crystal	symmetry	case	functional	remark	average volume per atom [Å3/atom]	expt.
Al1 Co2 Ga1 Ni2 Ti2	P-4m2	-	DFT-PBEsol	-	12	-
Ag1 Li1 Mg1 Y1	I-4m2	3 + 3 superlattice	DFT (r2SCAN)	-	22	-
Ce1 Co1 Ge1 H1	P4/nmm	-	DFT (r2SCAN)	-	15	volume = 15.78 Å³/atom (diffraction)
B1 C1 Si2 Zr6	C2/m	1 + 1 superlattice	DFT (r2SCAN)	-	18	-
AgCuAlGaSe2Te2	C2	1 + 1 superlattice	DFT-PBEsol	-	25	-
Al2NbVO8	F-43m	1 + 1 superlattice	hybrid DFT (HSE06)	-	12	-
RuIn2	P4/mmm	-	DFT-PBEsol	-	21	-
Pb4SSeTe2	R-3m	-	PET-MAD-S 1.6 (machine-learned potential)	-	32	-
Ag2AuSn	P3m1	-	DFT (r2SCAN)	-	20	-
C1 Ga1 Mn1 Zr1	P-6m2	-	DFT (r2SCAN)	doubtful	14	-
Ta2Ti2WRu3	P4/mmm	4 + 4 superlattice	DFT-PBEsol	-	15	-
Ge1 Pt1 Se1	P213	-	PET-MAD-S 1.6 (machine-learned potential)	-	19	Ge1 Pt1 Se1 (Pca21): volume = 18.24 Å³/atom (diffraction)
Al1 As4 Ga2 In1	Pm	1 + 1 superlattice	DFT (r2SCAN)	-	24	-
Cu1 Ge1 Ni1 Sr1	P63mc	-	DFT-PBEsol	-	19	-
Mg2Cd2SSe3	Cm	-	hybrid DFT (HSE06)	-	27	-
Ir1 Pb1 Sn1	P4/mmm	2 + 2 superlattice	mBEEF	-	22	-
rock-salt mercuric selenide	Fm-3m	-	DFT-PBEsol	-	23	HgSe (F-43m): volume = 27.98 Å³/atom (diffraction)
Al6 Bi1 Sb1 Te4	P4/mmm	1 + 1 superlattice	PET-OMAD-S (machine-learned potential)	-	24	-
Co2 Hf1 Ni2 Pt1	Imm2	1 + 1 superlattice	SevenNet-0 (machine-learned potential)	-	13	-
Mg3 S4 Zn1	P-43m	-	PBEsol+D3	-	21	-
Zr6CdIn	F4132	2 + 2 superlattice	PET-OMAD-S (machine-learned potential)	-	21	-
Ga2RuIr	Fm-3m	-	SevenNet-l3i5 (machine-learned potential)	-	14	-
Ta3 Zn1	Pm-3n	-	SevenNet-0 (machine-learned potential)	-	17	-
Cd1 Mg1 Te2	P-6m2	4 + 4 superlattice	PET-OMat-S (machine-learned potential)	-	28	-
Ru6Co4CuNi	P3m1	1 + 1 superlattice	DFT-PBEsol	-	12	-
BaMg2Co	Cmcm	-	DFT-PBEsol	-	24	-
Cu3 Si1 Sr1	P4/nmm	-	hybrid DFT (HSE06)	-	18	-
Mg1 Se2 Zn1	Cmmm	1 + 1 superlattice	DFT (r2SCAN)	-	26	-
Cr1 Na2 Se4 Ti1	P2/m	-	DFT (r2SCAN)	-	21	-
K2 Na2 Po1 Te1	P4mm	1 + 1 superlattice	hybrid DFT (HSE06)	-	36	-
alpha-tantalum metal	-	-	DFT (r2SCAN)	-	18	volume = 18.06 Å³/atom (diffraction)
Pd1 Ta1	P4/nmm	-	PET-MAD-S 1.6 (machine-learned potential)	-	16	-